Relaxed structures from a DFT study of interstitial Mo in Si2CN4 (Aea2)

They can include metastable forms and reference structures, such as a clean host or a free molecule. Learned potentials proposed many of the starting structures, and made any amorphous part.

A periodic cell (C12MoN48Si24, charge -4, net moment 2 μB), relaxed in DD-RSH-CAM with forces of up to 0.14 eV/Å left:
85
Lattice="10.9346 0 0 5.4673 -6.963 -7.2743 5.4673 6.963 -7.2743" pbc="T T T"
C 11.665 0.022 -14.371
C 15.733 0.141 -14.351
C 13.648 0.072 -12.379
N 13.81 -1.154 -11.897
N 19.397 -1.131 -11.877
C 19.153 0.036 -11.907
N 18.911 1.201 -11.855
N 13.491 1.143 -11.656
Si 7.665 -4.252 -9.715
Si 13.131 -4.131 -9.681
Si 10.391 -2.85 -9.666
Si 15.877 -2.837 -9.678
Si 11.46 2.814 -9.67
Si 16.925 2.828 -9.676
Si 14.21 4.15 -9.676
Si 8.705 4.22 -9.647
N 10.695 -1.186 -9.457
C 10.918 -0.012 -9.466
C 16.384 -0.002 -9.498
N 16.571 1.176 -9.487
N 16.22 -1.181 -9.447
N 11.112 1.163 -9.409
N 11.637 -3.76 -8.912
N 17.1 -3.777 -8.926
N 8.893 -3.26 -8.927
N 14.362 -3.198 -8.911
N 7.503 3.15 -8.927
N 12.97 3.221 -8.915
N 10.224 3.742 -8.927
N 15.71 3.774 -8.917
Si 5.962 -4.278 -7.255
Si 8.693 -2.908 -7.259
Si 7.665 2.765 -7.254
Si 10.372 4.208 -7.261
Si 15.993 4.273 -7.254
Si 11.407 -4.254 -7.247
Si 14.189 -2.828 -7.241
Si 13.167 2.882 -7.244
N 5.474 -5.857 -7.068
N 11.123 -5.852 -7.082
N 8.312 -1.257 -7.079
C 8.15 -0.078 -7.099
C 13.688 0.031 -7.059
N 7.981 1.1 -7.083
N 5.749 5.739 -7.085
Mo 8.259 6.456 -7.104
N 13.863 -1.152 -7.047
N 13.514 1.213 -7.034
N 10.554 5.819 -7.031
N 7.479 -3.825 -6.489
N 12.931 -3.745 -6.494
N 10.216 -3.19 -6.503
N 15.694 -3.212 -6.497
N 6.147 3.1 -6.503
N 11.65 3.253 -6.512
N 8.91 3.632 -6.475
N 14.415 3.831 -6.513
Si 11.458 2.871 -4.851
Si 7.682 -4.262 -4.811
Si 13.12 -4.116 -4.829
Si 4.931 -2.852 -4.828
Si 10.373 -2.805 -4.843
Si 6.002 2.801 -4.827
Si 8.697 4.228 -4.836
Si 14.21 4.175 -4.843
C 10.92 0.029 -4.681
N 11.095 1.206 -4.714
N 5.275 -1.194 -4.631
N 10.723 -1.149 -4.64
C 5.466 -0.019 -4.605
N 5.679 1.153 -4.558
N 6.161 -3.773 -4.06
N 11.616 -3.729 -4.069
N 3.419 -3.189 -4.064
N 8.878 -3.173 -4.074
N 7.494 3.195 -4.07
N 12.95 3.277 -4.09
N 4.765 3.746 -4.069
N 10.214 3.762 -4.068
N 2.521 1.092 -2.569
N 8.406 -1.165 -2.172
C 8.217 0.013 -2.198
N 8.028 1.187 -2.223
N 2.875 -1.181 -2.05
C 2.699 0.096 -1.773

A periodic cell (C12MoN48Si24, charge +2, net moment 2 μB), relaxed in HSE06 with forces of up to 0.13 eV/Å left:
85
Lattice="10.9346 0 0 5.4673 -6.963 -7.2743 5.4673 6.963 -7.2743" pbc="T T T"
C 11.038 -0.035 -14.322
C 16.242 0.053 -14.31
N 13.668 -1.225 -12.091
C 13.567 -0.002 -11.986
C 19.134 0.042 -11.873
N 18.947 1.224 -11.865
N 19.323 -1.142 -11.842
N 13.483 1.171 -11.773
Si 7.64 -4.126 -9.71
Si 10.381 -2.812 -9.678
Si 15.844 -2.819 -9.675
Si 11.453 2.802 -9.67
Si 16.903 2.793 -9.696
Si 8.693 4.105 -9.675
Si 14.191 4.16 -9.67
Si 13.119 -4.155 -9.648
C 16.379 -0.013 -9.461
N 10.718 -1.184 -9.396
N 16.23 -1.202 -9.445
C 10.896 0.002 -9.409
N 11.072 1.189 -9.373
N 16.524 1.175 -9.431
N 11.599 -3.779 -8.924
N 17.062 -3.81 -8.936
N 8.873 -3.231 -8.927
N 14.33 -3.155 -8.926
N 7.496 3.108 -8.934
N 12.96 3.204 -8.929
N 10.227 3.8 -8.938
N 15.711 3.781 -8.93
Si 5.957 -4.126 -7.255
Si 11.469 -4.095 -7.253
Si 8.696 -2.868 -7.255
Si 14.178 -2.757 -7.254
Si 7.628 2.702 -7.27
Si 13.146 2.878 -7.254
Si 15.909 4.114 -7.263
Si 10.371 4.163 -7.282
N 5.569 -5.813 -7.029
N 11.166 -5.799 -7.01
N 8.297 -1.247 -6.992
N 13.845 -1.12 -7.001
C 8.21 -0.056 -6.99
C 13.666 0.068 -6.996
N 5.744 5.7 -7.032
Mo 8.048 5.862 -7.02
N 10.253 5.889 -7.019
N 8.133 1.145 -6.932
N 13.486 1.256 -6.94
N 7.486 -3.863 -6.505
N 12.959 -3.728 -6.501
N 10.204 -3.223 -6.496
N 15.686 -3.177 -6.497
N 6.134 3.088 -6.501
N 11.622 3.31 -6.505
N 8.799 3.826 -6.533
N 14.37 3.879 -6.52
Si 7.644 -4.139 -4.805
Si 13.109 -4.114 -4.83
Si 4.915 -2.819 -4.814
Si 10.376 -2.795 -4.831
Si 5.962 2.777 -4.808
Si 11.455 2.851 -4.846
Si 8.685 4.085 -4.789
Si 14.201 4.196 -4.83
C 10.91 0.031 -4.669
N 11.087 1.22 -4.656
N 10.736 -1.155 -4.636
N 5.297 -1.208 -4.522
C 5.445 -0.019 -4.548
N 5.585 1.169 -4.508
N 6.122 -3.812 -4.076
N 11.596 -3.759 -4.081
N 8.863 -3.166 -4.076
N 3.389 -3.15 -4.074
N 7.484 3.139 -4.059
N 12.962 3.223 -4.096
N 4.771 3.795 -4.083
N 10.211 3.789 -4.085
N 2.512 1.147 -2.272
C 2.643 -0.03 -2.175
N 8.405 -1.173 -2.088
C 8.213 0.01 -2.124
N 8.027 1.193 -2.09
N 2.747 -1.241 -1.97

A periodic cell (C12MoN48Si24, charge +2), relaxed in DD-RSH-CAM with forces of up to 0.31 eV/Å left:
85
Lattice="10.9346 0 0 5.4673 -6.963 -7.2743 5.4673 6.963 -7.2743" pbc="T T T"
C 11.073 -0.029 -14.34
C 16.239 0.041 -14.333
N 13.703 -1.198 -12.128
C 13.568 0.013 -11.97
N 19.345 -1.14 -11.865
C 19.132 0.033 -11.885
N 18.922 1.204 -11.874
N 13.436 1.176 -11.814
Si 7.639 -4.114 -9.696
Si 10.383 -2.815 -9.668
Si 15.84 -2.816 -9.666
Si 11.45 2.804 -9.658
Si 16.902 2.798 -9.68
Si 8.694 4.108 -9.657
Si 14.19 4.162 -9.654
Si 13.118 -4.155 -9.64
N 16.167 -1.18 -9.489
C 16.366 -0.005 -9.483
N 10.707 -1.179 -9.429
C 10.903 -0.003 -9.443
N 11.102 1.173 -9.419
N 16.557 1.169 -9.445
N 11.609 -3.761 -8.905
N 17.077 -3.766 -8.911
N 8.882 -3.242 -8.907
N 14.341 -3.185 -8.903
N 7.48 3.144 -8.91
N 12.952 3.218 -8.911
N 10.214 3.772 -8.914
N 15.7 3.765 -8.907
Si 7.622 2.716 -7.256
Si 10.371 4.146 -7.263
Si 5.96 -4.113 -7.242
Si 11.463 -4.107 -7.243
Si 8.707 -2.859 -7.242
Si 14.17 -2.77 -7.24
Si 13.147 2.863 -7.245
Si 15.911 4.116 -7.247
N 5.623 -5.814 -7.051
N 11.155 -5.818 -7.053
N 8.352 -1.228 -7.018
N 13.83 -1.13 -7.021
C 8.209 -0.049 -7.017
C 13.661 0.051 -7.023
N 8.073 1.137 -6.969
N 13.492 1.233 -6.982
N 5.748 5.71 -7.048
Mo 8.068 5.851 -7.035
N 10.272 5.873 -7.029
N 7.477 -3.819 -6.482
N 12.948 -3.734 -6.482
N 10.201 -3.244 -6.473
N 15.673 -3.191 -6.476
N 6.142 3.113 -6.478
N 11.626 3.292 -6.49
N 8.81 3.801 -6.515
N 14.376 3.852 -6.503
Si 7.638 -4.112 -4.793
Si 13.11 -4.125 -4.815
Si 4.906 -2.811 -4.8
Si 10.381 -2.799 -4.814
Si 5.96 2.781 -4.799
Si 11.45 2.841 -4.832
Si 8.684 4.095 -4.786
Si 14.198 4.189 -4.821
C 10.916 0.023 -4.67
N 11.115 1.201 -4.655
N 10.72 -1.153 -4.645
C 5.437 -0.016 -4.565
N 5.627 1.157 -4.552
N 5.24 -1.189 -4.522
N 6.129 -3.775 -4.054
N 11.607 -3.748 -4.06
N 8.877 -3.186 -4.052
N 12.948 3.242 -4.076
N 4.754 3.766 -4.062
N 10.197 3.768 -4.068
N 3.394 -3.174 -4.048
N 7.468 3.181 -4.039
N 2.485 1.147 -2.284
C 2.65 -0.015 -2.19
C 8.207 0.008 -2.153
N 8.424 -1.163 -2.116
N 7.994 1.179 -2.131
N 2.792 -1.214 -1.965

A periodic cell (C12MoN48Si24, charge +2, net moment 4 μB), relaxed in DD-RSH-CAM with forces of up to 0.14 eV/Å left:
85
Lattice="10.9346 0 0 5.4673 -6.963 -7.2743 5.4673 6.963 -7.2743" pbc="T T T"
C 10.992 0.011 -14.371
C 16.222 0.024 -14.337
N 13.684 -1.209 -12.155
N 19.362 -1.125 -11.868
C 13.583 -0.013 -11.9
C 19.142 0.046 -11.884
N 18.925 1.216 -11.868
N 13.45 1.148 -11.758
Si 7.644 -4.109 -9.704
Si 10.392 -2.815 -9.655
Si 15.846 -2.804 -9.659
Si 11.456 2.809 -9.652
Si 16.916 2.81 -9.672
Si 8.705 4.107 -9.668
Si 14.197 4.163 -9.655
Si 13.128 -4.152 -9.634
N 16.18 -1.169 -9.472
C 16.379 0.006 -9.476
N 10.7 -1.173 -9.414
C 10.902 0.003 -9.428
N 11.107 1.179 -9.406
N 16.568 1.181 -9.447
N 11.617 -3.765 -8.897
N 17.086 -3.761 -8.912
N 8.895 -3.269 -8.902
N 14.348 -3.179 -8.895
N 7.496 3.156 -8.891
N 12.961 3.219 -8.91
N 10.219 3.779 -8.911
N 15.708 3.771 -8.907
Si 5.949 -4.113 -7.242
Si 11.466 -4.127 -7.237
Si 8.702 -2.902 -7.236
Si 14.176 -2.762 -7.233
Si 7.649 2.689 -7.238
Si 13.162 2.873 -7.241
Si 10.375 4.125 -7.248
Si 15.915 4.129 -7.25
N 5.49 -5.775 -7.07
N 5.683 5.752 -7.082
Mo 7.967 5.884 -7.092
N 11.154 -5.836 -7.045
N 8.306 -1.284 -7.011
N 13.839 -1.121 -7.017
C 8.154 -0.106 -7.03
C 13.665 0.059 -7.017
N 7.998 1.077 -7.003
N 13.489 1.241 -6.975
N 10.24 5.865 -7.046
N 7.48 -3.881 -6.474
N 12.952 -3.732 -6.482
N 10.202 -3.262 -6.468
N 15.686 -3.163 -6.473
N 6.171 3.156 -6.469
N 11.657 3.314 -6.484
N 8.885 3.661 -6.47
N 14.393 3.855 -6.498
Si 7.646 -4.133 -4.779
Si 13.115 -4.115 -4.815
Si 4.92 -2.801 -4.798
Si 10.385 -2.795 -4.816
Si 5.973 2.798 -4.79
Si 11.461 2.853 -4.833
Si 8.707 4.065 -4.792
Si 14.208 4.202 -4.819
N 10.711 -1.143 -4.659
C 10.91 0.033 -4.682
N 11.112 1.211 -4.667
C 5.449 -0.002 -4.566
N 5.255 -1.177 -4.525
N 5.633 1.173 -4.55
N 6.137 -3.778 -4.052
N 11.618 -3.729 -4.052
N 3.405 -3.166 -4.054
N 8.881 -3.189 -4.053
N 12.955 3.263 -4.077
N 4.762 3.78 -4.054
N 10.216 3.78 -4.057
N 7.478 3.184 -4.028
N 2.484 1.148 -2.373
C 2.639 -0.009 -2.256
C 8.215 0.01 -2.153
N 8.431 -1.162 -2.118
N 8.006 1.182 -2.13
N 2.76 -1.208 -2.002

A periodic cell (C12MoN48Si24, charge +3, atomic moments summing to 2.7 μB), relaxed in HSE06 with forces of up to 0.18 eV/Å left:
85
Lattice="10.9346 0 0 5.4673 -6.963 -7.2743 5.4673 6.963 -7.2743" pbc="T T T"
C 11.038 -0.065 -14.343
C 16.21 0.056 -14.325
N 13.638 -1.235 -12.15
N 19.324 -1.141 -11.856
C 13.589 -0.023 -11.871
C 19.159 0.05 -11.891
N 19 1.24 -11.892
N 13.505 1.151 -11.763
Si 7.651 -4.125 -9.736
Si 10.392 -2.82 -9.683
Si 15.868 -2.833 -9.68
Si 11.461 2.79 -9.668
Si 16.915 2.779 -9.713
Si 8.706 4.085 -9.697
Si 14.204 4.152 -9.676
Si 13.134 -4.171 -9.646
N 16.295 -1.227 -9.462
C 16.419 -0.032 -9.476
N 16.54 1.163 -9.452
N 10.712 -1.193 -9.391
C 10.894 -0.005 -9.396
N 11.078 1.185 -9.355
N 11.611 -3.788 -8.934
N 17.077 -3.846 -8.943
N 8.887 -3.267 -8.931
N 14.346 -3.152 -8.944
N 7.508 3.103 -8.933
N 12.972 3.196 -8.938
N 10.235 3.806 -8.948
N 15.722 3.758 -8.939
Si 5.972 -4.143 -7.261
Si 11.485 -4.093 -7.264
Si 8.709 -2.895 -7.262
Si 14.2 -2.757 -7.269
Si 7.632 2.652 -7.281
Si 13.155 2.868 -7.263
Si 15.913 4.073 -7.274
Si 10.403 4.168 -7.296
N 5.767 5.664 -7.056
N 5.604 -5.844 -7.033
N 11.168 -5.809 -7.018
N 8.283 -1.277 -7.005
N 13.907 -1.116 -7.017
C 8.232 -0.082 -6.993
C 13.687 0.066 -7
Mo 8.007 5.753 -7.04
N 10.19 5.893 -7.04
N 8.189 1.128 -6.928
N 13.469 1.25 -6.932
N 8.788 3.848 -6.555
N 7.507 -3.907 -6.503
N 12.973 -3.72 -6.517
N 10.215 -3.237 -6.5
N 15.7 -3.204 -6.506
N 6.151 3.064 -6.505
N 11.636 3.324 -6.512
N 14.38 3.869 -6.53
Si 11.467 2.849 -4.859
Si 7.653 -4.126 -4.798
Si 13.128 -4.108 -4.849
Si 4.941 -2.827 -4.828
Si 10.394 -2.798 -4.838
Si 5.958 2.76 -4.807
Si 8.693 4.058 -4.774
Si 14.214 4.202 -4.842
C 10.918 0.031 -4.681
N 11.101 1.222 -4.674
N 5.385 -1.231 -4.558
N 10.737 -1.158 -4.641
C 5.466 -0.032 -4.562
N 5.541 1.167 -4.5
N 6.129 -3.84 -4.079
N 11.617 -3.762 -4.092
N 8.883 -3.181 -4.08
N 3.403 -3.127 -4.091
N 7.491 3.113 -4.064
N 12.971 3.232 -4.112
N 4.783 3.802 -4.093
N 10.221 3.789 -4.096
N 2.533 1.123 -2.362
C 2.654 -0.046 -2.249
N 8.422 -1.183 -2.113
C 8.233 0.003 -2.121
N 8.053 1.19 -2.056
N 2.734 -1.253 -1.931

A periodic cell (C12MoN48Si24, charge +2), relaxed in HSE06:
85
Lattice="10.9346 0 0 5.4673 -6.963 -7.2743 5.4673 6.963 -7.2743" pbc="T T T"
C 11.118 -0.071 -14.34
C 16.194 0.073 -14.302
C 13.533 0.019 -12.327
N 13.704 -1.252 -12.154
N 19.335 -1.112 -11.861
C 19.158 0.078 -11.881
N 18.988 1.267 -11.866
N 13.443 1.127 -11.777
Si 7.636 -4.11 -9.722
Si 10.38 -2.805 -9.672
Si 15.844 -2.828 -9.676
Si 11.444 2.805 -9.661
Si 16.901 2.789 -9.7
Si 14.186 4.145 -9.677
Si 13.115 -4.164 -9.638
Si 8.689 4.128 -9.649
N 16.257 -1.218 -9.452
C 16.393 -0.024 -9.477
N 16.539 1.167 -9.456
N 10.709 -1.178 -9.396
C 10.883 0.012 -9.39
N 11.045 1.203 -9.328
N 11.597 -3.773 -8.918
N 17.059 -3.826 -8.938
N 8.87 -3.237 -8.926
N 14.329 -3.158 -8.925
N 7.486 3.126 -8.923
N 12.95 3.212 -8.922
N 10.225 3.824 -8.929
N 15.704 3.764 -8.926
Si 5.958 -4.144 -7.257
Si 8.684 -2.872 -7.252
Si 14.184 -2.753 -7.254
Si 7.62 2.696 -7.263
Si 13.136 2.887 -7.252
Si 15.916 4.08 -7.259
Si 10.364 4.179 -7.268
Si 11.462 -4.085 -7.246
N 5.597 -5.847 -7.079
N 11.162 -5.793 -7.009
N 8.29 -1.248 -7.009
N 13.912 -1.103 -7.01
C 8.223 -0.053 -7.003
C 13.682 0.079 -6.998
N 5.821 5.65 -7.03
N 10.199 5.904 -7.008
N 8.169 1.153 -6.945
N 13.456 1.262 -6.932
Mo 8.001 5.903 -6.851
N 7.474 -3.856 -6.509
N 12.948 -3.698 -6.495
N 10.193 -3.222 -6.494
N 15.672 -3.22 -6.489
N 6.116 3.033 -6.491
N 11.62 3.329 -6.497
N 8.782 3.827 -6.533
N 14.37 3.884 -6.521
Si 7.638 -4.201 -4.811
Si 13.113 -4.076 -4.823
Si 4.926 -2.828 -4.813
Si 10.356 -2.804 -4.826
Si 5.946 2.761 -4.791
Si 11.459 2.849 -4.846
Si 8.684 4.051 -4.785
Si 14.205 4.221 -4.834
C 10.907 0.026 -4.668
N 11.115 1.213 -4.661
N 5.347 -1.215 -4.594
N 10.705 -1.159 -4.629
C 5.453 -0.023 -4.544
N 5.553 1.171 -4.428
N 6.114 -3.828 -4.068
N 11.596 -3.748 -4.079
N 8.852 -3.199 -4.076
N 3.379 -3.085 -4.056
N 7.473 3.127 -4.05
N 12.962 3.251 -4.102
N 4.769 3.81 -4.081
N 10.206 3.768 -4.082
N 2.523 1.148 -2.331
N 8.421 -1.181 -2.111
C 2.659 -0.013 -2.144
C 8.218 0.003 -2.125
N 8.024 1.189 -2.07
N 2.761 -1.21 -1.803

A periodic cell (C12MoN48Si24, charge +1, atomic moments summing to 0.8 μB), relaxed in HSE06 with forces of up to 0.11 eV/Å left:
85
Lattice="10.9346 0 0 5.4673 -6.963 -7.2743 5.4673 6.963 -7.2743" pbc="T T T"
C 11.506 0.008 -14.33
C 16.205 0.057 -14.293
C 13.486 0.047 -12.341
N 13.667 -1.241 -12.188
N 19.333 -1.1 -11.85
C 19.167 0.092 -11.875
N 18.993 1.281 -11.847
N 13.478 1.114 -11.692
Si 7.629 -4.118 -9.725
Si 10.379 -2.811 -9.662
Si 15.857 -2.827 -9.664
Si 11.449 2.808 -9.653
Si 16.901 2.805 -9.696
Si 14.187 4.151 -9.681
Si 13.122 -4.152 -9.638
Si 8.693 4.14 -9.643
C 16.39 -0.013 -9.481
N 16.528 1.181 -9.467
N 10.696 -1.176 -9.385
N 16.264 -1.208 -9.45
C 10.876 0.014 -9.377
N 11.04 1.205 -9.31
N 11.602 -3.773 -8.911
N 17.065 -3.827 -8.937
N 8.874 -3.261 -8.923
N 14.333 -3.147 -8.922
N 7.493 3.126 -8.924
N 12.959 3.212 -8.915
N 10.228 3.83 -8.926
N 15.706 3.781 -8.923
Si 5.928 -4.26 -7.252
Si 7.627 2.67 -7.262
Si 15.934 4.124 -7.254
Si 10.349 4.177 -7.258
Si 11.467 -4.104 -7.239
Si 8.663 -2.929 -7.243
Si 14.205 -2.758 -7.245
Si 13.147 2.898 -7.242
N 5.399 -5.873 -7.141
N 11.186 -5.807 -6.998
N 8.252 -1.307 -7.003
N 13.92 -1.099 -7.007
C 8.168 -0.113 -7.024
C 13.691 0.083 -6.992
N 8.09 1.091 -6.994
N 5.843 5.657 -7.028
N 10.197 5.904 -7.002
N 13.464 1.268 -6.924
Mo 7.812 5.928 -6.855
N 7.47 -3.92 -6.503
N 12.951 -3.686 -6.489
N 10.19 -3.238 -6.492
N 15.692 -3.212 -6.488
N 6.122 3.037 -6.493
N 11.63 3.349 -6.497
N 8.819 3.725 -6.521
N 14.383 3.896 -6.52
Si 7.642 -4.233 -4.805
Si 13.122 -4.062 -4.819
Si 4.943 -2.828 -4.82
Si 10.352 -2.799 -4.831
Si 5.949 2.773 -4.792
Si 11.453 2.873 -4.847
Si 8.682 4.067 -4.804
Si 14.206 4.233 -4.835
N 10.696 -1.145 -4.655
C 10.896 0.042 -4.687
N 11.101 1.23 -4.682
N 5.378 -1.212 -4.588
C 5.465 -0.017 -4.543
N 5.547 1.181 -4.433
N 6.12 -3.831 -4.058
N 11.604 -3.726 -4.075
N 8.851 -3.197 -4.079
N 3.388 -3.066 -4.054
N 12.958 3.267 -4.103
N 4.768 3.817 -4.076
N 10.203 3.792 -4.077
N 7.474 3.141 -4.048
N 2.534 1.145 -2.396
N 8.4 -1.178 -2.127
C 2.651 -0.005 -2.141
C 8.216 0.01 -2.134
N 8.022 1.195 -2.095
N 2.759 -1.199 -1.792

A periodic cell (C12MoN48Si24), relaxed in HSE06 with forces of up to 0.37 eV/Å left:
85
Lattice="10.9346 0 0 5.4673 -6.963 -7.2743 5.4673 6.963 -7.2743" pbc="T T T"
C 11.477 0.01 -14.364
C 16.293 0.009 -14.308
C 13.541 0.093 -12.508
N 13.725 -1.195 -12.339
C 19.159 0.056 -11.868
N 19.302 -1.14 -11.842
N 13.511 1.127 -11.796
N 19.01 1.25 -11.839
Si 7.654 -4.246 -9.681
Si 13.136 -4.139 -9.675
Si 10.379 -2.84 -9.671
Si 15.867 -2.837 -9.68
Si 11.462 2.789 -9.68
Si 16.907 2.799 -9.699
Si 14.191 4.147 -9.69
Si 8.703 4.164 -9.636
N 16.234 -1.204 -9.471
C 16.376 -0.012 -9.484
N 10.736 -1.205 -9.416
C 10.918 -0.016 -9.412
N 16.524 1.18 -9.445
N 11.089 1.174 -9.345
N 11.618 -3.796 -8.926
N 17.064 -3.821 -8.948
N 8.877 -3.252 -8.94
N 14.342 -3.16 -8.927
N 7.501 3.107 -8.944
N 12.965 3.2 -8.927
N 10.242 3.783 -8.94
N 15.707 3.779 -8.933
Si 5.935 -4.254 -7.272
Si 11.483 -4.15 -7.251
Si 8.689 -2.932 -7.268
Si 7.63 2.678 -7.282
Si 13.158 2.877 -7.252
Si 10.375 4.139 -7.277
Si 15.916 4.135 -7.261
Si 14.208 -2.782 -7.248
N 5.39 -5.857 -7.107
N 11.25 -5.839 -7.011
N 8.344 -1.294 -7.001
N 13.882 -1.129 -7.023
C 8.194 -0.108 -7.029
C 13.695 0.059 -7.012
N 8.055 1.089 -7.003
N 13.51 1.25 -6.954
N 5.793 5.667 -7.045
N 10.349 5.842 -7.012
Mo 7.785 5.912 -7.02
N 8.831 3.72 -6.553
N 7.466 -3.874 -6.524
N 12.966 -3.722 -6.492
N 10.207 -3.275 -6.505
N 15.701 -3.201 -6.495
N 6.127 3.061 -6.514
N 11.639 3.284 -6.503
N 14.373 3.878 -6.51
Si 7.656 -4.221 -4.841
Si 13.138 -4.088 -4.816
Si 4.942 -2.827 -4.824
Si 10.367 -2.827 -4.847
Si 5.971 2.791 -4.815
Si 11.459 2.842 -4.839
Si 8.7 4.123 -4.85
Si 14.185 4.183 -4.812
N 10.727 -1.179 -4.667
C 10.902 0.013 -4.685
N 11.064 1.206 -4.679
N 5.37 -1.21 -4.576
C 5.495 -0.016 -4.555
N 5.637 1.176 -4.482
N 6.134 -3.831 -4.08
N 11.608 -3.759 -4.084
N 8.858 -3.189 -4.09
N 3.395 -3.081 -4.054
N 7.482 3.212 -4.072
N 12.961 3.198 -4.081
N 4.769 3.79 -4.085
N 10.209 3.794 -4.097
N 2.552 1.085 -2.266
C 8.231 0.01 -2.188
N 8.057 1.198 -2.208
N 8.397 -1.181 -2.129
N 2.806 -1.242 -1.706
C 2.604 0.053 -1.556

A periodic cell (C12MoN48Si24, charge -1, atomic moments summing to 0.9 μB), relaxed in HSE06:
85
Lattice="10.9346 0 0 5.4673 -6.963 -7.2743 5.4673 6.963 -7.2743" pbc="T T T"
C 11.555 -0.029 -14.35
C 16.257 0.046 -14.32
C 13.575 0.113 -12.482
N 13.682 -1.165 -12.171
N 19.333 -1.133 -11.856
C 19.161 0.059 -11.893
N 18.976 1.247 -11.874
N 13.534 1.164 -11.767
Si 7.663 -4.25 -9.696
Si 13.143 -4.128 -9.69
Si 10.386 -2.827 -9.691
Si 15.879 -2.827 -9.689
Si 11.467 2.811 -9.691
Si 16.916 2.817 -9.707
Si 8.691 4.207 -9.658
Si 14.205 4.157 -9.697
C 16.386 -0.003 -9.495
N 16.525 1.19 -9.49
N 10.746 -1.19 -9.439
N 16.259 -1.197 -9.446
C 10.923 0 -9.439
N 11.083 1.192 -9.371
N 17.07 -3.821 -8.961
N 8.883 -3.228 -8.958
N 7.513 3.106 -8.963
N 10.242 3.802 -8.956
N 11.625 -3.778 -8.939
N 14.348 -3.146 -8.944
N 12.973 3.216 -8.935
N 15.714 3.787 -8.939
Si 5.959 -4.279 -7.283
Si 11.482 -4.122 -7.266
Si 8.692 -2.906 -7.286
Si 14.223 -2.779 -7.264
Si 7.638 2.713 -7.293
Si 13.159 2.893 -7.261
Si 10.367 4.163 -7.295
Si 15.954 4.172 -7.262
N 5.463 -5.882 -7.098
N 11.232 -5.81 -7.029
N 8.355 -1.261 -7.028
N 13.915 -1.12 -7.029
C 8.226 -0.071 -7.044
C 13.696 0.065 -7.024
N 8.112 1.129 -7.006
N 13.477 1.25 -6.973
N 5.814 5.654 -7.018
N 10.328 5.871 -7.016
Mo 7.938 5.95 -7.009
N 8.82 3.776 -6.558
N 7.479 -3.841 -6.532
N 12.968 -3.706 -6.509
N 10.215 -3.238 -6.519
N 15.708 -3.22 -6.516
N 6.125 3.031 -6.527
N 11.636 3.314 -6.515
N 14.386 3.879 -6.529
Si 10.378 -2.798 -4.857
Si 7.676 -4.212 -4.85
Si 13.142 -4.079 -4.833
Si 4.949 -2.838 -4.847
Si 5.984 2.785 -4.829
Si 11.458 2.877 -4.846
Si 8.682 4.194 -4.836
Si 14.201 4.186 -4.835
N 10.748 -1.15 -4.69
C 10.911 0.043 -4.702
N 11.055 1.238 -4.697
N 5.362 -1.211 -4.625
C 5.492 -0.019 -4.573
N 5.643 1.171 -4.475
N 6.15 -3.81 -4.088
N 11.617 -3.736 -4.096
N 8.871 -3.155 -4.102
N 3.412 -3.1 -4.075
N 7.499 3.189 -4.09
N 12.966 3.222 -4.096
N 4.777 3.784 -4.098
N 10.21 3.823 -4.107
N 2.553 1.096 -2.309
C 8.232 0.022 -2.175
N 8.056 1.21 -2.174
N 8.394 -1.17 -2.135
N 2.774 -1.226 -1.833
C 2.63 0.062 -1.575

A periodic cell (C12MoN48Si24, charge -2, atomic moments summing to 1.8 μB), relaxed in HSE06:
85
Lattice="10.9346 0 0 5.4673 -6.963 -7.2743 5.4673 6.963 -7.2743" pbc="T T T"
C 16.259 0.04 -14.328
C 11.449 0.107 -14.339
C 13.543 0.046 -12.39
N 13.731 -1.207 -11.977
C 19.155 0.05 -11.888
N 18.941 1.232 -11.882
N 19.349 -1.136 -11.834
N 13.543 1.117 -11.653
Si 7.669 -4.293 -9.721
Si 13.158 -4.127 -9.687
Si 10.387 -2.838 -9.677
Si 15.899 -2.83 -9.695
Si 11.484 2.807 -9.686
Si 16.933 2.819 -9.7
Si 8.704 4.195 -9.661
Si 14.227 4.153 -9.709
N 16.282 -1.195 -9.451
C 16.38 0.001 -9.506
N 16.496 1.198 -9.503
N 10.705 -1.192 -9.403
C 10.919 -0.006 -9.415
N 11.105 1.182 -9.353
N 17.096 -3.812 -8.951
N 7.536 3.076 -8.962
N 10.26 3.791 -8.954
N 11.642 -3.771 -8.933
N 8.893 -3.286 -8.949
N 14.369 -3.151 -8.936
N 12.994 3.224 -8.937
N 15.737 3.806 -8.938
Si 5.937 -4.24 -7.272
Si 11.498 -4.136 -7.264
Si 8.688 -2.951 -7.278
Si 14.229 -2.757 -7.265
Si 7.662 2.712 -7.281
Si 13.184 2.926 -7.26
Si 10.354 4.155 -7.288
Si 15.979 4.237 -7.265
N 16.215 -5.786 -7.078
N 13.876 -1.101 -7.052
C 8.154 -0.121 -7.055
N 11.262 -5.822 -7.034
N 8.334 -1.308 -7.031
C 13.695 0.09 -7.034
N 7.97 1.068 -7.029
N 13.508 1.281 -6.971
N 5.748 5.762 -7.031
N 10.3 5.882 -7.031
Mo 7.817 6.195 -7.029
N 7.485 -3.903 -6.519
N 12.983 -3.698 -6.507
N 10.221 -3.263 -6.516
N 15.732 -3.129 -6.516
N 6.155 3.108 -6.522
N 11.674 3.358 -6.521
N 8.91 3.629 -6.51
N 14.416 3.904 -6.532
Si 10.381 -2.81 -4.856
Si 11.475 2.88 -4.868
Si 7.686 -4.285 -4.823
Si 13.152 -4.084 -4.835
Si 4.966 -2.827 -4.83
N 11.087 1.226 -4.786
Si 6.002 2.806 -4.833
Si 8.698 4.182 -4.841
Si 14.217 4.187 -4.834
N 10.734 -1.155 -4.704
C 10.922 0.035 -4.748
N 5.363 -1.201 -4.553
C 5.474 -0.005 -4.569
N 5.605 1.19 -4.542
N 6.161 -3.817 -4.084
N 11.633 -3.728 -4.092
N 8.878 -3.179 -4.106
N 3.438 -3.146 -4.079
N 7.517 3.149 -4.086
N 12.979 3.227 -4.109
N 4.792 3.796 -4.088
N 10.233 3.785 -4.094
N 2.54 1.044 -2.48
N 8.415 -1.17 -2.158
C 8.243 0.02 -2.175
N 8.053 1.206 -2.152
N 2.785 -1.249 -1.933
C 2.579 0.036 -1.673
